According to BLYP, rock-salt EuS (Fm-3m) has a second-order elastic constant C33 of 110 GPa, a second-order elastic constant C44 of 28.3 GPa and a second-order elastic constant C66 of 28.3 GPa. In experiments on it, the C44 is 27.3 GPa (cubic, 77 K).
At the r2SCANh level, YIG (Ia-3d) shows a second-order elastic constant C33 of 277 GPa, a second-order elastic constant C44 of 78.3 GPa and a second-order elastic constant C66 of 78.3 GPa. Experiment gives Y3Fe5O12 (Ia-3d) a C44 of 76.4 GPa (298 K).
At the RPBE level, wurtzite cadmium sulfide shows a second-order elastic constant C33 of 78.4 GPa, a second-order elastic constant C44 of 15.1 GPa and a second-order elastic constant C66 of 16.7 GPa. Measurements on it find a C33 of 93.8 GPa (wurtzite, 300 K), a C44 of 14.58 GPa (B4 (α-ZnS type), 300 K) and a C66 of 16.3 GPa (300 K).
According to rev-vdW-DF2, AlTi4N3 (P63/mmc) has a second-order elastic constant C33 of 374 GPa, a second-order elastic constant C44 of 163 GPa and a second-order elastic constant C66 of 156 GPa.
At the DFT (r2SCAN) level, layered lithium cobalt oxide shows a second-order elastic constant C33 of 242 GPa, a second-order elastic constant C44 of 67.2 GPa and a second-order elastic constant C66 of 146 GPa.
At the MS2 level, hcp thallium shows a second-order elastic constant C33 of 60.6 GPa, a second-order elastic constant C44 of 8.1 GPa and a second-order elastic constant C66 of 3.9 GPa. As measured, Tl (P63/mmc) has a C33 of 52.8 GPa (single crystal, 300 K), a C44 of 7.26 GPa (single crystal, 300 K) and a C66 of 2.7 GPa (hcp, 300 K).
At the optB88-vdW level, h-lutetium manganite (P6_3cm) shows a second-order elastic constant C33 of 343 GPa, a second-order elastic constant C44 of 95.4 GPa and a second-order elastic constant C66 of 55.1 GPa.
According to BLYP, calcium hydroxide (P-3m1) has a second-order elastic constant C33 of 16.2 GPa, a second-order elastic constant C44 of 5.0 GPa and a second-order elastic constant C66 of 32.5 GPa. In experiments on Ca(OH)2 (P-3m1), the C33 is 33.6 GPa (portlandite, single crystal, Brillouin spectroscopy), the C44 is 12 GPa (single crystal, Brillouin scattering) and the C66 is 31.55 GPa (portlandite).
According to vdW-DF3-opt2, wurtzite InN (P63mc) has a second-order elastic constant C33 of 214 GPa, a second-order elastic constant C44 of 46.4 GPa and a second-order elastic constant C66 of 52.9 GPa. Measurements on InN (P63mc) find a C33 of 265 GPa (film, grazing-incidence inelastic x-ray scattering), a C44 of 55 GPa (film, grazing-incidence inelastic x-ray scattering) and a C66 of 58 GPa (film, grazing-incidence inelastic x-ray scattering).
At the DFT-PBE level, rock-salt ytterbium monoselenide shows a second-order elastic constant C33 of 131 GPa, a second-order elastic constant C44 of 28.6 GPa and a second-order elastic constant C66 of 28.6 GPa.
According to AM05, triiron aluminide (Fm-3m) has a second-order elastic constant C33 of 248 GPa, a second-order elastic constant C44 of 161 GPa and a second-order elastic constant C66 of 161 GPa. In experiments on it, the C44 is 131.7 GPa (DO3).
According to DFT (LDA), TbB4 (P4/mbm) has a second-order elastic constant C33 of 472 GPa, a second-order elastic constant C44 of 126 GPa and a second-order elastic constant C66 of 140 GPa.
At the r2SCANh level, magnesium chromite (Cmcm) shows a second-order elastic constant C33 of 397 GPa, a second-order elastic constant C44 of 139 GPa and a second-order elastic constant C66 of 131 GPa.
At the revPBE+D3 level, dimorphite (As4S3) (Pnma) shows a second-order elastic constant C33 of 28.8 GPa, a second-order elastic constant C44 of 15.7 GPa and a second-order elastic constant C66 of 13.4 GPa.
At the revTPSS level, hübnerite (manganese tungstate) shows a second-order elastic constant C33 of 263 GPa, a second-order elastic constant C44 of 65.9 GPa and a second-order elastic constant C66 of 43.2 GPa.
At the DFT (LDA) level, rutile manganese(II) fluoride (P4_2/mnm) shows a second-order elastic constant C33 of 176 GPa, a second-order elastic constant C44 of 26.2 GPa and a second-order elastic constant C66 of 74.1 GPa. In experiments on MnF2 (P42/mnm), the C33 is 162.8 GPa (rutile, single crystal, ultrasonic light diffraction), the C44 is 30.9 GPa (295 K, average of earlier room-temperature measurements) and the C66 is 69.7 GPa (295 K, average of earlier room-temperature measurements).
According to DFT-PBE, body-centered cubic vanadium has a second-order elastic constant C33 of 269 GPa, a second-order elastic constant C44 of 23.3 GPa and a second-order elastic constant C66 of 23.3 GPa. In the lab, it shows a C44 of 43.53 GPa (cubic, single crystal, 200 K).
According to optB86b-vdW, spinel zinc chromite has a second-order elastic constant C33 of 256 GPa, a second-order elastic constant C44 of 70.9 GPa and a second-order elastic constant C66 of 70.9 GPa.
According to optB86b-vdW, indium niobate (P2/c) has a second-order elastic constant C33 of 271 GPa, a second-order elastic constant C44 of 66.4 GPa and a second-order elastic constant C66 of 57.4 GPa.
At the OFR2 level, rhombohedral Sb2Te3 (R-3m) shows a second-order elastic constant C33 of 18.2 GPa, a second-order elastic constant C44 of 11.8 GPa and a second-order elastic constant C66 of 25.1 GPa.
At the PBE0 level, sodium manganese trifluoride (Pnma) shows a second-order elastic constant C33 of 95.6 GPa, a second-order elastic constant C44 of 23.1 GPa and a second-order elastic constant C66 of 27.2 GPa.
At the HSE06+D3 level, grossular garnet Ca3Al2Si3O12 shows a second-order elastic constant C33 of 338 GPa, a second-order elastic constant C44 of 107 GPa and a second-order elastic constant C66 of 107 GPa. As measured, Ca3Al2Si3O12 (Ia-3d) has a C44 of 104.6 GPa (grossular, garnet, single crystal, 298 K, 99 mol% grossular).
According to PBE+U, Ca3Fe2Si3O12 garnet has a second-order elastic constant C33 of 247 GPa, a second-order elastic constant C44 of 72.3 GPa and a second-order elastic constant C66 of 72.3 GPa. Experiment gives it a C44 of 85 GPa (andradite, garnet, single crystal, 298 K, 96 mol% andradite).
According to SCAN, cubic perovskite barium titanate has a second-order elastic constant C33 of 319 GPa, a second-order elastic constant C44 of 135 GPa and a second-order elastic constant C66 of 135 GPa. Experimentally, it has a C44 of 108 GPa (cubic, single crystal, paraelectric phase).